First-principles data

At the rVV10 level, AgIrMoW (space group Pmm2) shows a ΔHf of 0.2 eV/atom.
At the DFT (PBEsol) level, C15 HfW2 (+1% uniaxial strain along [111], other dimensions held) shows an electron-phonon resistivity at 300 K of 11 μΩ cm.
In experiments on AlP (F-43m), the smallest direct gap is 3.62 eV (zincblende, 300 K, excitonic gap, photoluminescence). According to GW (G0W0@PBE), zinc-blende aluminum phosphide (space group F-43m) has a computed minimum vertical band gap of 4.215 eV.
According to DFT (PBEsol), Ag2AuGa (space group P-6m2) (remark: doubtful) has an average DOS within approximately ±0.2 eV of the Fermi level of 0.311 states/eV per atom and a mean carrier speed at the Fermi energy of 8.309 10⁵ m/s.
Measurements on LuS (Fm-3m) find a volume of 18.85 Å³/atom (diffraction). According to r2SCAN meta-GGA, rock-salt lutetium monosulfide (space group Fm-3m) has a V/N of 19 Å3/atom.
According to PET-OMAD-S (machine-learned potential), LiPdGa2 (space group Fm-3m) has a lowest zone-center optical phonon frequency (negative if imaginary) of 144.1 cm⁻¹.
At the DFT (PBEsol) level, CsK2La3S6 (space group C2/m) shows a mean nearest-neighbour (NN) distance of potassium for a coordination number of 6 of 3.322 Å and a mean nearest-neighbour (NN) distance of cesium for a coordination number of 6 of 3.367 Å.
Measurements on unstrained NaNCO (R3m) find a volume of 13.93 Å³/atom (diffraction). According to DFT-LDA, NaNCO (space group R3m) (+1% biaxial strain in the (0001) plane) has a V/N of 13 Å3/atom.
At the DFT (PBEsol) level, TiCu (space group P3m1) shows a ρλ along the c-axis of 20.60 10⁻¹⁶ Ω m².
At the r2SCAN meta-GGA level, D022 vanadium trialuminide (+4.5% uniaxial strain along [110], other dimensions held) shows an average nearest-neighbor distance ⟨dNN⟩ of 2.647 Å, a shortest V–X distance (X in the first shell) of 2.647 Å and a maximum first-shell bond length around vanadium of 2.812 Å.
Experiment gives unstrained ZrAs (P63/mmc) a volume of 20.16 Å³/atom (diffraction). At the DFT-LDA level, TiP-type zirconium monoarsenide (-1% biaxial strain in the (0001) plane) shows a V/N of 19 Å3/atom.
At the WC level, AlNb (space group I41/amd) shows an average DOS within approximately ±0.2 eV of the Fermi level of 0.544 states/eV per atom and a mean carrier speed at the Fermi energy of 4.336 10⁵ m/s.